Crystal & Space group & Case & Theory & Remark & Result & expt. \\
\hline
inverse Heusler SnRuMn$_{2}$ & F$\bar{4}$3m & under biaxial strain of -1.5% in the (111) plane, other dimensions fixed & HISS & - & near-Fermi-level density of states (DOS, window half-width ≈ 0.2 eV) 0.281 states/eV per atom; electron spin polarization in an energy window around E$_{F}$ 43.63 %; highest spin moment of any atom 4.269 μ_B & - \\
LuY$_{2}$LaO$_{6}$ & P3m1 & - & PBEsol & - & m$_{h}$* (harmonic average over directions) 1.242 m0; Hill-averaged shear modulus G$_{H}$ 41.20 GPa; modulus of elasticity (Hill average) 112.9 GPa; c$_{11}$ 235.2 GPa; c$_{12}$ 152.9 GPa & - \\
InAlSc$_{2}$ & Fm$\bar{3}$m & - & BEEF-vdW & without LO-TO splitting & maximum zone-center phonon frequency (no LO-TO splitting) 242 1/cm & - \\
ZrY$_{2}$C$_{3}$ & I4/mmm & - & HSE06 & - & wavenumber of the lowest-lying optical phonon at the Brillouin zone centre (negative if imaginary) 144.0 1/cm & - \\
Ga$_{3}$In$_{2}$BSb$_{6}$ & Pmm2 & - & vdW-DF3-opt2 & - & enthalpy of formation 0.08 eV atom⁻¹ & - \\
CuRhZrSc & F$\bar{4}$3m & at p = 3 GPa & PBEsol & - & wavenumber of the lowest-lying optical phonon at the Brillouin zone centre (negative if imaginary) 96.09 1/cm & - \\
CaGe$_{2}$Ir$_{2}$ & I4/mmm & - & r2SCAN & - & ρλ along the c-axis 10.76 10⁻¹⁶ Ω m² & - \\
MgSnN2 & I-42d & - & PBEsol & without LO-TO splitting & maximum zone-center phonon frequency (no LO-TO splitting) 639 1/cm & - \\
TaB$_{4}$ & P6$_{3}$/mmc & - & PBEsol & - & compression modulus 270 GPa & - \\
Rh$_{4}$TiMg$_{3}$ & R$\bar{3}$m & - & PET-MAD-S 1.6 (machine-learned potential) & - & average volume per atom 14.5 Å³ per atom & - \\
Ga2Al2As2PSb & P2 & - & r2SCAN & - & average volume per atom 23.7 Å³ per atom & - \\
cubic double perovskite TaAlSr$_{2}$O$_{6}$ & - & uniaxial [001] strain of +1.2% & HSE06 & - & average volume per atom 11.8 Å³ per atom & - \\
CaSr & R$\bar{3}$m & - & PBEsol & - & near-Fermi-level density of states (DOS, window half-width ≈ 0.2 eV) 1.317 states/eV per atom; ⟨v$_{F}$⟩ 2.762 10⁵ m/s; isotropically averaged Drude plasma energy 2.349 eV; unscreened plasma energy in the basal plane 2.358 eV; Drude plasma energy ħω_p along the c axis 2.331 eV; direction-averaged ρλ 19.92 10⁻¹⁶ Ω m² & - \\
SrSnP & P4/nmm & - & HSE12s & - & average volume per atom 28.5 Å³ per atom & - \\
BiCaBaBr & R$\bar{3}$m & - & r²SCAN+D4 & - & ε(0) 10.4 & - \\
Ta2WCu & Fm-3m & - & HSE06 & - & c$_{44}$ 84.25 GPa; VRH Poisson's ratio 0.364; polycrystalline longitudinal sound velocity 4.435 km s⁻¹; polycrystalline transverse sound velocity 2.051 km s⁻¹; θ$_{D}$ from elastic constants 272.0 K & - \\
Ta4GaSi & I422 & - & r2SCAN & - & average volume per atom 16.4 Å³ per atom & - \\
MgCu2S2 & P-3m1 & - & r2SCAN & - & average volume per atom 15.5 Å³ per atom & - \\
Ga3AlBP5 & Imm2 & - & PBEsol & - & effective mass of electrons 0.40 m0 & - \\
RhRuCaAs$_{2}$ & I$\bar{4}$m2 & - & optB88-vdW & - & c$_{33}$ 62.42 GPa; c$_{44}$ 9.90 GPa; VRH Poisson's ratio 0.349; polycrystalline longitudinal sound velocity 3.986 km s⁻¹; polycrystalline transverse sound velocity 1.917 km s⁻¹; θ$_{D}$ from elastic constants 241.4 K & - \\
SnPb$_{2}$S$_{2}$Te & P$\bar{3}$m1 & - & MACE-MPA-0 (machine-learned potential) & - & compression modulus 45 GPa & - \\
AuNi2In & I-4m2 & - & optB88-vdW & - & average volume per atom 14.9 Å³ per atom & - \\
Zn$_{3}$MgO$_{4}$ & P$\bar{4}$m2 & - & N12-SX & - & calculated minimum direct energy gap 3.079 eV & Mg0.25Zn0.75O (alloy, wurtzite, P63mc): band gap = 3.8 eV (film, 300 K, optical absorption) \\
SiSeO & I2$_{1}$2$_{1}$2$_{1}$ & - & r2SCAN & doubtful: the cell and its end members may not have kept one structure & formation energy referenced to the I$\bar{4}$2d phases of SiO$_{2}$ and SiSe$_{2}$ 146.4 meV per atom & - \\
Ga$_{4}$Se$_{3}$S$_{5}$ & P1 & +2.4% isotropic strain within the (001) plane & PBEsol & - & calculated minimum direct energy gap 0.888 eV & - \\
AgNa$_{2}$F$_{3}$ & Immm & - & PBEsol & - & ε(0) 7.7 & - \\
GaHf$_{2}$P & Cmcm & - & rev-vdW-DF2 & - & near-Fermi-level density of states (DOS, window half-width ≈ 0.2 eV) 0.386 states/eV per atom & - \\
HfSc$_{2}$MgO$_{6}$ & R$\bar{3}$ & - & PBEsol & - & average volume per atom 12.0 Å³ per atom & - \\
SnHgAu$_{2}$Te$_{4}$ & I$\bar{4}$2m & - & PBEsol & - & average volume per atom 32.5 Å³ per atom & - \\
Ru$_{2}$VZr & P4/mmm & - & PBEsol & - & near-Fermi-level density of states (DOS, window half-width ≈ 0.2 eV) 1.220 states/eV per atom; ⟨v$_{F}$⟩ 2.294 10⁵ m/s; Hill-averaged shear modulus G$_{H}$ 48.44 GPa; modulus of elasticity (Hill average) 135.6 GPa; c$_{11}$ 336.8 GPa; c$_{12}$ 129.7 GPa & - \\
ZnIn & Fd$\bar{3}$m & - & PBEsol & - & near-Fermi-level density of states (DOS, window half-width ≈ 0.2 eV) 0.381 states/eV per atom & - \\
In2SeS & P2/m & - & PET-OMAD-S (machine-learned potential) & doubtful: it relaxed to a cell whose proportions differ from the given one's by over 8% & enthalpy of formation -0.50 eV atom⁻¹ & - \\